HSE06 hybrid DFT predicts that Pb6S4SeTe (Cm) has a calculated widest gap near the Fermi level of 1.354 eV and a calculated gap between filled and empty levels of 1.354 eV.
r2SCAN meta-GGA predicts that Ta substituting for Zn in LiNbO3-type ZnTiO3 (R3c) (1 in 8) has a calculated widest gap near the Fermi level of 2.932 eV and a calculated gap between filled and empty levels of 0.029 eV. When undoped ZnTiO3 (R-3) is measured, the band gap is 3.1 eV.
HSE06 hybrid DFT predicts that a strontium dopant on a barium site (10-fold site) in Ba3VO5 (I4/mcm) (on 1 of 12 sublattice sites) (remark: doubtful) has a calculated widest gap near the Fermi level of 2.353 eV.
r2SCAN meta-GGA predicts that a neutral K vacancy in K4Ta3BiO12 (Im-3m) (40-atom cell) has a calculated widest gap near the Fermi level of 1.271 eV and a calculated gap between filled and empty levels of 0.000 eV.
HSE06 hybrid DFT gives a neutral oxygen-site vacancy (4-fold site) in SrAlVO5 (C2/c) (32 atoms per supercell) (remark: doubtful) a calculated widest gap near the Fermi level of 2.211 eV.
HSE06+D3(BJ) gives neutral antisite selenium on the tin sublattice (next to 6 S) in Hf2Sn2S7Se (Pm) (24 atoms per supercell) a calculated widest gap near the Fermi level of 0.942 eV and a calculated gap between filled and empty levels of 0.942 eV.
HSE06 hybrid DFT predicts that a selenium dopant on an oxygen site (4-fold site) in 6H-Ba4Ta2O9 (P63/m) (on 1 of 18 sublattice sites) has a calculated widest gap near the Fermi level of 4.333 eV and a calculated gap between filled and empty levels of 4.333 eV.
HSE06 hybrid DFT predicts that a neutral sulfur interstitial in Cd2HgZnS4 (I-4) (32 atoms per supercell) has a calculated widest gap near the Fermi level of 1.655 eV and a calculated gap between filled and empty levels of 1.655 eV.
evGW0@PBEsol gives baddeleyite-type TaNO a calculated widest gap near the Fermi level of 2.848 eV and a calculated gap between filled and empty levels of 2.848 eV. Measurements on TaNO (P21/c) find a band gap of 2.5 eV (approximate value).
HSE06 hybrid DFT gives a silver dopant on a magnesium site (site 2 of 2) in ordered Mg0.75Hg0.25S (Pmn21) (on 1 of 12 sublattice sites) a calculated widest gap near the Fermi level of 2.181 eV, a calculated gap between filled and empty levels of 0.644 eV, a net spin moment of the cell of 1 μB and a largest spin moment on one atom of 0.232 μB.
DD-r2SCANH gives the neutral hydrogen interstitial in HfI4 (P-1) (30 atoms per supercell) a calculated widest gap near the Fermi level of 2.367 eV, a calculated gap between filled and empty levels of 0.619 eV, a net spin moment of the cell of 1 μB and a largest spin moment on one atom of 0.313 μB.
HSE06 hybrid DFT predicts that neutral antisite tellurium on the lead sublattice (site 3 of 7) in Pb7S3Se3Te (Cm) (42 atoms per supercell) has a calculated widest gap near the Fermi level of 0.657 eV and a calculated gap between filled and empty levels of 0.657 eV.
B3LYP gives CuZnF5 (C2/c) (remark: not the ground state) a calculated widest gap near the Fermi level of 3.349 eV, a calculated gap between filled and empty levels of 2.237 eV and a largest spin moment on one atom of 1.286 μB.
HSE06 hybrid DFT predicts that a phosphorus dopant on an antimony site (next to 4 In) in In3AlAs2Sb2 (Pmm2) (on 1 of 8 sublattice sites) has a calculated widest gap near the Fermi level of 0.572 eV and a calculated gap between filled and empty levels of 0.572 eV.
HSE06 hybrid DFT gives C54 RuAl2 a calculated widest gap near the Fermi level of 0.603 eV and a calculated gap between filled and empty levels of 0.603 eV. In experiments on it, the band gap is 0.3 eV (polycrystal, 95% dense, Arrhenius fit of resistivity above 500 K).
HSE06 hybrid DFT gives Te substituting for S (site 6 of 6) in Cd4Hg3S6Se (P1) (1 in 12) a calculated widest gap near the Fermi level of 1.051 eV and a calculated gap between filled and empty levels of 1.051 eV.
HSE06 hybrid DFT gives a tin dopant on a germanium site in BaAu2GeTe4 (I222) (on 1 of 4 sublattice sites) (remark: doubtful) a calculated widest gap near the Fermi level of 0.478 eV.
r2SCAN meta-GGA gives Cd substituting for Au in FrKAu4P2 (I-4m2) (1 in 16) a calculated widest gap near the Fermi level of 0.950 eV and a calculated gap between filled and empty levels of 0.000 eV.
r2SCAN+D3(BJ)-ATM predicts that a neutral magnesium-site vacancy (site 3 of 3) in Li4Mg2SiGe (Cmm2) (32 atoms per supercell) has a calculated widest gap near the Fermi level of 0.274 eV and a calculated gap between filled and empty levels of 0.000 eV.
optB86b-vdW gives a sodium dopant on a magnesium site in MgPd3O6 (Cmmm) (on 1 of 4 sublattice sites) (remark: doubtful: a missing or small moment may come from starting with too little spin, or none) a calculated widest gap near the Fermi level of 0.459 eV.
HSE06 hybrid DFT predicts that a vanadium dopant on a sulfur site in PdSO4 (C2/c) (on 1 of 8 sublattice sites) has a calculated widest gap near the Fermi level of 2.132 eV, a calculated gap between filled and empty levels of 0.572 eV, a net spin moment of the cell of 1 μB and a largest spin moment on one atom of 0.244 μB.
HSE06 hybrid DFT predicts that a barium dopant on a calcium site in powellite (CaMoO4) (on 1 of 8 sublattice sites) has a calculated widest gap near the Fermi level of 5.128 eV and a calculated gap between filled and empty levels of 5.128 eV. Experimentally, undoped CaMoO4 (I41/a) has a band gap of 4.76 eV (single crystal, optical absorption edge).
HSE06 hybrid DFT predicts that a neutral oxygen-site vacancy (site 3 of 7) in Al2GeSiO7 (Cc) (44 atoms per supercell) has a calculated widest gap near the Fermi level of 4.611 eV and a calculated gap between filled and empty levels of 4.611 eV.
HSE06+D3(BJ) predicts that Sc2BiSbTe6 (Cm) has a calculated widest gap near the Fermi level of 1.188 eV and a calculated gap between filled and empty levels of 1.188 eV.